Simulation summary

Compound, Symmetry, Theory, Result, measured
monoclinic ordered Ge1.5Si1.5N4, Pm, r²SCAN, lattice parameter a 7.811 Å; unit-cell edge length b 2.993 Å; unit cell dimension c 7.837 Å, -
Na3BP2, P21/c, PBE, lattice parameter a 6.968 Å; unit-cell edge length b 9.365 Å; unit cell dimension c 9.183 Å; β (conventional cell) 111.0 °, "a = 6.995, b = 9.279, c = 9.159 Å (X-ray diffraction, on the paper's own axes)"